Simulation summary

formula & symmetry & case & theory & remark & result & experiment \\
\hline
Na3Sn2ClF6 & R-3c & at the r²SCAN equilibrium geometry & DD-r2SCANH with spin-orbit coupling & - & calculated band gap Eg 5.8 eV & band gap 3.88 eV (UV-vis-NIR diffuse reflectance) \\
defect chalcopyrite zinc gallium selenide & - & - & MS2 & - & a 5.551 Å; c-axis lattice parameter 10.926 Å & a = 5.496, c = 10.99 Å (defect chalcopyrite, 298 K, structure uncertain) \\
LiGdF4 & I41/a & - & r2SCAN+rVV10 & - & calculated band gap Eg 6.6 eV & - \\
TiS3 & P21/m & - & r2SCANh & - & a 5.028 Å; unit cell dimension b 3.409 Å; c-axis lattice parameter 9.038 Å; β 97.49 deg & a = 4.973, b = 3.405, c = 8.815 Å (powder XRD at room temperature, on the paper's own axes) \\
mcconnellite (cuprous chromite) & - & - & PBE0 & - & atomic volume 11 Å³ per atom & volume 10.91 Å³/atom (diffraction) \\
AuBe5-type ZrNi5 & F-43m & - & HSE06+D3 & - & a 6.586 Å & a = 6.708 Å (powder, X-ray diffraction) \\
neodymium tetraboride & P4/mbm & - & r2SCAN+rVV10 & - & atomic volume 11 Å³ per atom & volume 10.56 Å³/atom (diffraction) \\
calcium tungstate & I4_1/a & - & DFT (PBEsol) & - & highest vibrational frequency at Γ including longitudinal-transverse optical splitting 906 cm^-1 & - \\
cubanite (CuFe2S3) & Pnma & - & DFT-LDA & it relaxed far from the starting structure & m_spin(Fe) 0.00 μ_B & ordered moment 3.2 μB (orthorhombic cubanite, single crystal, for Fe, neutron diffraction) \\
manganese germanium diphosphide & I-42d & - & HSE06 hybrid DFT & - & calculated band gap Eg 2.0 eV & - \\
Ba3ZnSb2O9 & P63/mmc & - & r2SCAN+rVV10 & - & atomic volume 14 Å³ per atom & volume 14.29 Å³/atom (diffraction) \\
Ba2ZnV2O8 & P2_1/c & - & HSE06+D3 & - & calculated smallest direct gap 5.31 eV & - \\
cubic hafnium(IV) nitride & - & - & PBE+D3 & - & E_form -1.7 eV/atom & - \\
demicheleite-(Br) (BiSBr) & Pnma & on the r2SCAN+rVV10 structure & G₀W₀@PBE & - & calculated smallest direct gap 2.83 eV & BiSBr (Pnma): smallest direct gap 2.03 eV (film, photothermal deflection spectroscopy) \\
CdSb-type zinc monoarsenide & - & at the r²SCAN equilibrium geometry & PBE0 & - & calculated band gap Eg 1.5 eV & band gap 0.9 eV (diffuse reflectance) \\
lead(II) oxide & P4/nmm & - & revPBE+D3 & of the electrons alone, at long wavelengths & refractive index n 2.60; birefringence 0.169 & refractive index 2.67 (litharge, average index), size of the birefringence 0.13 (litharge, at 671 nm, ordinary minus extraordinary index, Li light) \\